{"compound": "La₂Sc₂InGa₂N₇", "space_group": "Imm2, #44", "method": "GGA-PBEsol", "conduction-band effective mass [m0]": 0.91}
{"compound": "γ-TiCu", "space_group": "P4/nmm", "system": "at 1.5 GPa", "method": "GGA-PBEsol", "cell volume per atom [Å³ per atom]": 14, "expt.": "TiCu (P4/nmm) at ambient pressure: volume 14.22 Å³/atom (diffraction)"}
{"compound": "sinoite (disilicon dinitride oxide)", "system": "+1% uniaxial strain along [100]", "method": "LDA", "E_strained − E_unstrained [meV per atom]": 0.951, "stress along the uniaxial loading direction (positive for tension) [GPa]": 2.755}
{"compound": "ordered Ge₀.₉Si₀.₁", "space_group": "R3m, #160", "system": "+1.5% biaxial strain in the (10-10) plane", "method": "GGA-PBE", "cell volume per atom [Å³ per atom]": 24}
{"compound": "YSc₂AlN₄", "space_group": "C2/m, #12", "system": "-1% biaxial strain in the (100) plane", "method": "GGA-PBE", "cell volume per atom [Å³ per atom]": 12}
{"compound": "IrCo₃Si₄", "space_group": "R3, #146", "method": "GGA-PBE", "remark": "doubtful", "shear modulus (VRH average) [GPa]": 97.44, "VRH-averaged elastic modulus E [GPa]": 255.5, "elastic stiffness coefficient c11 [GPa]": 349.6, "elastic stiffness coefficient c12 [GPa]": 159.4, "elastic stiffness coefficient c13 [GPa]": 155.1, "elastic stiffness coefficient c33 [GPa]": 394.1}
{"compound": "SnPt2SSe5", "system": "sheet, +1% uniaxial strain in its plane, at right angles to a shortest lattice vector, other dimensions held", "method": "GGA-PBE", "remark": "doubtful", "ionization potential (IP) [eV]": 5.6}
{"compound": "TaMo2N3", "space_group": "P-6m2", "system": "+1% uniaxial strain along [0001]", "method": "GGA-PBEsol", "electronic density of states near the Fermi level (within about 0.4 eV) [states/eV per atom]": 0.405, "E_strained − E_unstrained [meV per atom]": 2.288, "stress along the uniaxial loading direction (positive for tension) [GPa]": 6.926}
{"compound": "Zn₂InAl₃O₈", "space_group": "Cm, #8", "method": "SevenNet-0 (machine-learned potential)", "shear modulus (VRH average) [GPa]": 62.56, "VRH-averaged elastic modulus E [GPa]": 167.0}
{"compound": "VTaO₄", "space_group": "P4̄m2, #115", "method": "optB86b-vdW+U", "maximum site-projected spin moment [μ_B]": 1.903}
{"compound": "Na6S5O", "space_group": "P3", "method": "MACE-MPA-0 (machine-learned potential)", "wavenumber of the lowest-lying optical phonon at the Brillouin zone centre (negative if imaginary) [cm⁻¹]": 61.00}
{"compound": "In3GaSb4", "space_group": "P-43m", "method": "GGA-PBEsol", "a [Å]": 6.420, "calculated density [g cm⁻³]": 5.657, "nearest-neighbor distance averaged over all atoms [Å]": 2.731}
{"compound": "InGaSeTe", "space_group": "Fmmm, #69", "system": "+1.2% uniaxial strain along [100]", "method": "GGA-PBE", "E_strained − E_unstrained [meV per atom]": 0.744}
{"compound": "TiAu2", "space_group": "I4/mmm", "method": "r²SCAN", "remark": "without LO-TO splitting", "highest-frequency Γ mode without LO–TO splitting [cm⁻¹]": 222}
{"compound": "bct elemental tin", "space_group": "I4/mmm, #139", "system": "-2.4% biaxial strain in the (110) plane", "method": "r²SCAN", "a [Å]": 3.556, "unit-cell parameter c [Å]": 4.273, "calculated density [g cm⁻³]": 7.310, "nearest-neighbor distance averaged over all atoms [Å]": 3.240, "shortest bond length from Sn to its first coordination sphere [Å]": 3.240, "longest Sn bond length in the first coordination shell [Å]": 3.556, "expt.": "unstrained Sn (I4/mmm): a = 3.182, c = 5.831 Å (diffraction); unstrained Sn (white, tetragonal, I41/amd): density 7.31 g/cm³ (298 K)"}
{"compound": "hcp elemental silver", "method": "GGA-PBE", "electronic density of states near the Fermi level (within about 0.2 eV) [states/eV per atom]": 0.286, "average band velocity magnitude at E_F [10⁵ m/s]": 13.11}